{"compound": "trigonal KRhTe2", "space_group": "No. 164", "method": "PBEsol", "remark": "doubtful", "mean electronic dielectric constant ε_∞": 15.63, "static refractive index n(0) averaged over directions": 3.953}
{"compound": "fluorite-type PtSn2", "system": "(110)-plane biaxial strain: +2.4%, cell clamped out of plane", "method": "optB88-vdW", "DOS within ~0.2 eV of E_F [states/eV per atom]": 0.426, "Fermi velocity averaged over the Fermi surface [10⁵ m/s]": 8.494, "energy difference ΔE with respect to the unstrained lattice [meV per atom]": 14.47, "average of the two in-plane principal stresses (tension taken as positive) [GPa]": 3.581}
{"compound": "trigonal HgB2C8As8", "space_group": "No. 164", "method": "rVV10", "lowest optical-branch frequency at the BZ center (negative for an imaginary mode) [cm^-1]": -31.35}
{"compound": "orthorhombic Be2PN3", "space_group": "No. 36", "method": "PET-OMAD-S (machine-learned potential)", "θ_D^el [K]": 1218}
{"compound": "trigonal CsNaAsH", "space_group": "No. 156", "method": "r²SCAN", "ΔH_f [eV atom⁻¹]": -0.47}
{"compound": "Mg2Zn2SeS3", "space_group": "C2", "method": "HSE06", "remark": "doubtful: it includes the strain energy of another functional's geometry", "ΔH_f [eV atom⁻¹]": -1.23}
{"compound": "trigonal Na2CdTe2", "space_group": "No. 156", "method": "SOGGA", "ΔH_f [eV atom⁻¹]": -0.62}
{"compound": "trigonal Zn2Hg2SeTe3", "space_group": "No. 156", "system": "(10-10) plane strained biaxially by -0.8%", "method": "Stillinger-Weber (force field)", "energy difference ΔE with respect to the unstrained lattice [meV per atom]": 0.893, "average of the two in-plane principal stresses (tension taken as positive) [GPa]": -0.606}
{"compound": "orthorhombic Ni2AuIn3", "space_group": "No. 65", "method": "HSE06", "computed bandgap [eV]": 0.00}
{"compound": "rhombohedral AlZn3", "space_group": "No. 166", "system": "(0001) plane strained biaxially by -1.5%", "method": "PET-OMat-S (machine-learned potential)", "lowest optical-branch frequency at the BZ center (negative for an imaginary mode) [cm^-1]": 98.02}
{"compound": "monoclinic Cd2Hg2ZnSe5", "space_group": "No. 8", "system": "(001) plane strained biaxially by -1.5%", "method": "PBEsol", "volume per atom [Å3/atom]": 26.8}
{"compound": "rhombohedral BaSrF2", "space_group": "No. 166", "system": "(0001) plane strained biaxially by -1.5%", "method": "PBEsol", "DOS within ~0.2 eV of E_F [states/eV per atom]": 0.321, "Fermi velocity averaged over the Fermi surface [10⁵ m/s]": 2.415, "energy difference ΔE with respect to the unstrained lattice [meV per atom]": 2.869, "average of the two in-plane principal stresses (tension taken as positive) [GPa]": -1.120}
{"compound": "orthorhombic Al3PSb2", "space_group": "No. 25", "system": "in the Ga3PSb2 lattice", "method": "TM", "computed minimum direct energy gap [eV]": 0.492}
{"compound": "D022 TaPt3", "space_group": "I4/mmm", "method": "PET-MAD-S 1.6 (machine-learned potential)", "single-crystal elastic constant C44 [GPa]": 128.8, "Hill-averaged Poisson ratio": 0.291, "longitudinal wave velocity of the polycrystalline aggregate [km/s]": 4.245, "v_t (polycrystal) [km/s]": 2.305, "θ_D^el [K]": 306.3}
{"compound": "cubic LiAgO", "space_group": "No. 216", "method": "r²SCAN", "volume per atom [Å3/atom]": 12.7}
{"compound": "rhombohedral Sr2PdSe", "space_group": "No. 166", "method": "PBEsol", "m_e* [m_e]": 0.16}
{"compound": "tetragonal silver gallium disulfide", "method": "SevenNet-l3i5 (machine-learned potential)", "volume per atom [Å3/atom]": 22.2, "lab value": "volume 21.30 Å³/atom (diffraction)"}
{"compound": "hexagonal Zr3Ti3Ge2P", "space_group": "No. 189", "method": "PET-OMat-S (machine-learned potential)", "volume per atom [Å3/atom]": 17.6}
{"compound": "monoclinic K4HClBr2", "space_group": "No. 10", "method": "PBEsol", "ΔH_f [eV atom⁻¹]": -1.47}
{"compound": "W2TaMo3", "space_group": "P2/m", "method": "PBEsol", "lowest optical-branch frequency at the BZ center (negative for an imaginary mode) [cm^-1]": 120.6, "electron-phonon interaction constant lambda": 0.250, "300 K electron mean free path [nm]": 19.55}
{"compound": "Cd3In2O6", "space_group": "R3m", "method": "HSE06", "density [g/cm³]": 6.703, "mean nearest-neighbor separation [Å]": 2.161, "a-axis length [Å]": 3.549, "c-axis lattice parameter [Å]": 45.18, "average nearest-neighbor distance at the 4-coordinate Cd site [Å]": 2.183}
{"compound": "MgSc2SnO6", "space_group": "R3", "system": "at 12 GPa", "method": "LDA", "computed bandgap [eV]": 4.37}
{"compound": "PbF3", "space_group": "Fm-3m", "method": "vdW-DF", "ΔH_f [eV atom⁻¹]": -2.17}
{"compound": "rhombohedral GaAl4P2As3", "space_group": "No. 160", "method": "LDA", "remark": "doubtful: it includes the strain energy of another functional's geometry", "ΔH_f [eV atom⁻¹]": -0.48}